Computed values

compound, space group, system, theory, result, experiment
Cs2TaNBr4, P4mm, -, HSEsol, calculated band-gap energy 2.4 eV, -
Cs3Ag3Bi2, R-3m, (0001) surface, DFT (r2SCAN), surface formation energy 0.2 J/m2, -
Ta2VN5, Pnma, -, DFT (r2SCAN), atomic volume 11 Å3/atom, -
PtS, R-3m, -, r2SCAN+rVV10, formation enthalpy -0.3 eV per atom, PtS (P42/mmc): formation enthalpy = -19.7 kcal/mol (298 K)
triclinic BiNbO4, -, -, DFT (r2SCAN), atomic volume 14 Å3/atom, volume = 13.55 Å³/atom (diffraction)
CoPdGe, Cmcm, -, DFT (r2SCAN), mass density 9.60 g/cm3; cohesive energy 4.44 eV per atom; electronic density of states at the Fermi level N(E_F) 0.206 per eV per atom, -
Cr4MnFe2, I4/mmm, -, DFT (r2SCAN), atomic volume 13 Å3/atom, -
AgAsSe3, C2, -, r2SCAN+rVV10, atomic volume 27 Å3/atom, -
TiGa2Sn2, Immm, -, DFT (r2SCAN), formation enthalpy -0.1 eV per atom, -
SiAs2Se7, P63mc, -, r2SCAN+rVV10, formation enthalpy 0.0 eV per atom, -
Cs10MoAs14O3SI2, P1, (102) slab, r2SCAN+rVV10, surface formation energy 0.2 J/m2, -
ScOsO4, P21212, -, DFT (r2SCAN), net magnetic moment μ 0.0 μB/atom, -
VRhGa2, P4/nmm, -, DFT (r2SCAN), formation enthalpy -0.5 eV per atom, -
InMoO6, P2, -, r2SCAN+rVV10, atomic volume 15 Å3/atom, -
Ni4AlSi3, Pm, -, DFT (r2SCAN), calculated band-gap energy 0.0 eV, -
CdIn2SnAs4, I-4, -, r2SCAN+rVV10, mass density 5.63 g/cm3; energy relative to the most stable decomposition products 7 meV per atom; cohesive energy 3.06 eV per atom; electronic density of states at the Fermi level N(E_F) 0.00 per eV per atom, -
Ag2Te, P4/nmm, no spin, r2SCAN+rVV10, formation enthalpy -0.1 eV per atom, "Ag2Te (P21/c): formation enthalpy = -37.2 kJ/mol, or -0.129 eV/atom (298 K)"
Zn4SbSe2Br, I-42m, -, r2SCANh, atomic volume 25 Å3/atom, -
InSn3Sb, C2/m, -, r2SCAN+rVV10, mass density 5.62 g/cm3; cohesive energy 3.20 eV per atom; electronic density of states at the Fermi level N(E_F) 0.008 per eV per atom, -
MgSn18S41, P1, -, r2SCAN+rVV10, mass density 3.88 g/cm3; energy relative to the most stable decomposition products 49 meV per atom; cohesive energy 3.65 eV per atom, -
Mo3S7, C2, -, r2SCAN+rVV10, mass density 4.38 g/cm3; energy relative to the most stable decomposition products 13 meV per atom; cohesive energy 4.83 eV per atom, -
Ga3SbAs2, Imm2, -, r2SCAN+rVV10, mass density 5.46 g/cm3; energy relative to the most stable decomposition products 21 meV per atom; cohesive energy 3.34 eV per atom, -
CaNiMn4N4, P21/m, -, DFT (r2SCAN), formation enthalpy -0.5 eV per atom, -
MgNiZrO4, P4/nmm, -, r2SCAN+U, net magnetic moment μ 0.0 μB/atom, -